{"compound": "strontium chloride", "space_group": "Pnnm, No. 58", "system": "(010) face, slab thickness = 16.6 Å", "method": "HSE06@PBE", "theoretical direct gap Eg,dir [eV]": 6.449, "lab value": "bulk SrCl2 (Fm-3m): band gap = 7.5 eV (Cl K and L2)"}
{"compound": "4H-silicon carbide", "method": "HSE06", "theoretical largest Eg near the Fermi energy [eV]": 3.175, "theoretical E_gap (HOMO-LUMO) [eV]": 3.175, "lab value": "band gap = 3.27 eV (4H, indirect, exciton gap)"}
{"compound": "ZnMgI4", "space_group": "P2/m, No. 10", "method": "PBE+D3(BJ)", "a-axis lattice constant [Å]": 6.763, "unit cell dimension b [Å]": 4.070, "length of lattice vector c [Å]": 7.071, "density [g/cm3]": 5.097, "mean NN distance [Å]": 2.864, "β angle of the conventional unit cell [degrees]": 90.10}
{"compound": "WN", "space_group": "P63mc", "method": "PBE", "remark": "doubtful: it includes the strain energy of another functional's geometry", "enthalpy of formation [eV per atom]": -0.06, "lab value": "WN (phase not stated): formation enthalpy = -24 kJ/mol"}
{"compound": "rutile vanadium dioxide", "method": "r2SCAN", "density of states within about 0.2 eV of the Fermi energy [states/eV per atom]": 0.431, "spin polarization P close to the Fermi level [%]": 100, "maximum site-projected spin moment [μ_B]": 1.107}
{"compound": "BaNbMnAs2", "space_group": "I-4m2", "system": "(100) surface, 8.0 Å film", "method": "PBE", "maximum site-projected spin moment [μ_B]": 3.653}
{"compound": "marcasite-type ruthenium diarsenide", "system": "(010) face, slab thickness = 9.3 Å", "method": "PBEsol", "mean NN distance [Å]": 2.395, "extent of the slab's atomic coordinates along the surface normal [Å]": 7.949, "minimum atomic pair distance r_min [Å]": 2.307}
{"compound": "PtAgCu3", "space_group": "R3m", "method": "SevenNet-0 (machine-learned potential)", "stiffness matrix element C44 [GPa]": 30.44, "Poisson's ratio (Voigt–Reuss–Hill average)": 0.374, "polycrystalline longitudinal sound velocity [km s⁻¹]": 4.100, "transverse sound velocity vt of the polycrystalline aggregate [km s⁻¹]": 1.841, "Debye characteristic temperature from elastic data [K]": 255.5}
{"compound": "AlGaIn3P2As3", "space_group": "Cm, No. 8", "method": "PBEsol", "enthalpy of formation [eV per atom]": -0.27}
{"compound": "hexagonal GaTe", "space_group": "P63/mmc", "system": "sheet, 2 layers", "method": "r²SCAN+D3(BJ)", "remark": "doubtful", "mean interlayer spacing ⟨d⟩ [Å]": 8.498}
{"compound": "ilmenite-type LiNbO3", "space_group": "R-3", "system": "(0001) surface, 18.5 Å film", "method": "LDA", "CBM depth below vacuum [eV]": 3.02, "lab value": "LiNbO3 (R3c): electron affinity = 1.5 eV"}
{"compound": "LiGe2N3", "space_group": "Cmc2_1, No. 36", "system": "Li_i (q = 0) center, 36-atom supercell, referenced to the pure elements", "method": "WC", "remark": "doubtful: it includes the strain energy of another functional's geometry", "formation energy [eV]": 2.08}